DFT results

thallium thorium telluride Tl2ThTe3 in C2/m; r²SCAN+rVV10; density 7.68 g/cm³; energy above competing phases -30 meV/atom; cohesive energy 4.02 eV/atom
Ga3CuP2Se2 in C2; HSE06; calculated least direct gap 1.60 eV
rock-salt ThC in Fm-3m; derived from the RPA on the volume (on r²SCAN's orbitals); mass of Th per volume by the RPA 9.97 g/cm³
strontium cobalt germanide SrCoGe3 in I4mm; r²SCAN; density 6.45 g/cm³; energy above competing phases 36 meV/atom; cohesive energy 3.98 eV/atom; states at Fermi level 0.38 per eV per atom
CoOs3 intermetallic in P-6m2; r²SCAN; bulk modulus 348 GPa
O3-CrKS2, double counting: following, kelvin: 600; r²SCAN+DMFT at 600 K; magnetic ions' share of the states at the poorer edge of the gap by DMFT, taken as 0 if there is no gap or a wide band sets it 67 %
(110) Ga2GeTe surface in I-42d; r²SCAN; surface energy 0.59 J/m2
OsSn intermetallic in P213, (100) surface; r²SCAN; work function 4.33 eV
β-FeB, double counting: fixed, bands: r2scan, kelvin: 600; r²SCAN+DMFT at 600 K with a fixed double counting; magnetic ions' share of the states at the poorer edge of the gap by DMFT, taken as 0 if there is no gap or a wide band sets it 0.00 %
ThFeAl4 in Cmcm; r²SCAN; formation energy -0.32 eV/atom
Al2SrSb2O7 in R-3; r²SCAN; bulk modulus 66 GPa
KLi2Cu3As2 in R-3m; r²SCAN; bulk modulus 26 GPa
VCo intermetallic in Cmmm, no spin; r²SCAN; formation energy -0.01 eV/atom
orthorhombic NiYO3 perovskite; r²SCAN+Gutzwiller; mass enhancement by the Gutzwiller approximation 1.21
YB5O9 in P21/c; r²SCAN; calculated band gap 6.14 eV
Ga2PbGeS6 in Fdd2; r²SCAN+rVV10; formation energy -0.66 eV/atom
(01-12) ZnMn2Ti3P6O24 surface in R3; r²SCAN; surface energy 0.71 J/m2
ilmenite-type VCuO3 in R-3; r²SCAN; density 5.47 g/cm³; energy above competing phases -6 meV/atom; cohesive energy 5.32 eV/atom
ScHfSi2 in Amm2, (001) surface; r²SCAN; surface energy 1.68 J/m2
lithium nickel tin oxide LiNiSnO4 in Imma; r²SCAN+U; calculated least direct gap 0.85 eV
indium aluminum arsenide InAl3As4 in P-43m; r²SCAN; calculated least direct gap 1.88 eV
Hf5CuBi3 intermetallic in P63/mcm; r²SCAN; bulk modulus 120 GPa
Al4SiC4 in P63mc; r²SCAN; bulk modulus 180 GPa; vs experiment: bulk modulus = 182 GPa (powder, 295 K, energy-dispersive synchrotron X-ray diffraction to 6 GPa)
sodium silver oxide Na5AgO4 in C2/m; r²SCAN; density 3.26 g/cm³; energy above competing phases -5 meV/atom; cohesive energy 3.15 eV/atom